{"compound": "K2BaCd2Te4(010)", "space_group": "No. 12", "system": "9.2 Å thick film", "method": "HSE06 hybrid DFT", "calculated VBM–CBM gap [eV]": 1.49}
{"compound": "MgScZr2", "system": "(110) film, about 9 Å thick, with Cd for the outermost Mg", "method": "v2-sregTM", "calculated VBM–CBM gap [eV]": 0.00}
{"compound": "YSc5S6(010)", "space_group": "No. 12", "system": "5.5 Å thick film", "method": "AM05", "calculated VBM–CBM gap [eV]": 0.00}
{"compound": "C40 titanium disilicide(0001)", "space_group": "No. 180", "system": "4.4 Å thick film", "method": "HSE03", "calculated VBM–CBM gap [eV]": 0.00, "experiment": "bulk TiSi2 (face-centred orthorhombic, Fddd): band gap 0 eV (a metal, no gap)"}
{"compound": "L10 VIr", "method": "HISS+SOC", "calculated VBM–CBM gap [eV]": 0.00}
{"compound": "Nb2In5(100)", "space_group": "No. 127", "system": "10.0 Å thick film", "method": "HSE12s+SOC", "calculated VBM–CBM gap [eV]": 0.00}
{"compound": "Ga3AlIn2Sb3As3", "space_group": "No. 1", "method": "SCAN", "calculated VBM–CBM gap [eV]": 0.00}
{"compound": "TaNb3N4O4", "space_group": "No. 5", "method": "HSE06 hybrid DFT", "calculated VBM–CBM gap [eV]": 2.18}
{"compound": "YbNi2P2(100)", "space_group": "No. 139", "system": "11.5 Å thick film", "method": "HISS", "calculated VBM–CBM gap [eV]": 0.00}
{"compound": "Ag2ZnSnO4", "space_group": "No. 7", "method": "r2SCAN meta-GGA", "calculated VBM–CBM gap [eV]": 0.24}
{"compound": "TiSnS3Se", "space_group": "No. 6", "system": "2D form, 2L", "method": "rVV10", "calculated VBM–CBM gap [eV]": 0.38}
{"compound": "Cu2GaAsSe4", "space_group": "I-42m", "system": "(100) surface, 8.5 Å film", "method": "DFT (PBEsol)", "calculated VBM–CBM gap [eV]": 0.00}
{"compound": "Ag4In", "space_group": "No. 166", "method": "HSE12s", "calculated VBM–CBM gap [eV]": 0.00}
{"compound": "BaPdP(11-20)", "space_group": "No. 187", "system": "6.2 Å thick film", "method": "HSE06 hybrid DFT", "calculated VBM–CBM gap [eV]": 0.00}
{"compound": "Heusler Ni2CuSb", "method": "DFT (PBEsol)", "calculated VBM–CBM gap [eV]": 0.00}
{"compound": "In8Al(100)", "space_group": "No. 139", "system": "15.2 Å thick film", "method": "r2SCAN meta-GGA", "calculated VBM–CBM gap [eV]": 0.00}
{"compound": "Ag4Ga4TeSSe6", "space_group": "No. 1", "method": "MGGAC", "calculated VBM–CBM gap [eV]": 0.00}
{"compound": "Cd4HgTe5(010)", "space_group": "No. 8", "system": "4.6 Å thick film", "method": "DFT (PBEsol)", "calculated VBM–CBM gap [eV]": 1.82, "experiment": "bulk Cd4HgTe5 (alloy, F-43m): band gap 1.05 eV (300 K, optical transmission)"}
{"compound": "TaTe4I", "space_group": "No. 2", "system": "2D form, 1 layer thick", "method": "HSE06+D3", "calculated VBM–CBM gap [eV]": 0.97}
{"compound": "TiVO4", "space_group": "Imm2", "method": "DFT (PBEsol)", "calculated VBM–CBM gap [eV]": 0.00}
{"compound": "Zr3PtCu2Al3(10-10)", "space_group": "No. 189", "system": "11.4 Å thick film", "method": "HSE06 hybrid DFT", "calculated VBM–CBM gap [eV]": 0.00}
{"compound": "MgRh2(10-10)", "space_group": "No. 194", "system": "13.2 Å thick film", "method": "HSE12", "calculated VBM–CBM gap [eV]": 0.00}
{"compound": "Sc5Bi(010)", "space_group": "No. 65", "system": "13.9 Å thick film", "method": "r2SCAN meta-GGA", "calculated VBM–CBM gap [eV]": 0.00}
{"compound": "SrFe2P2(101)", "space_group": "No. 139", "system": "3.6 Å thick film", "method": "HSE06 hybrid DFT", "calculated VBM–CBM gap [eV]": 0.00, "experiment": "bulk SrFe2P2 (I4/mmm): band gap 0 eV (a metal, no gap)"}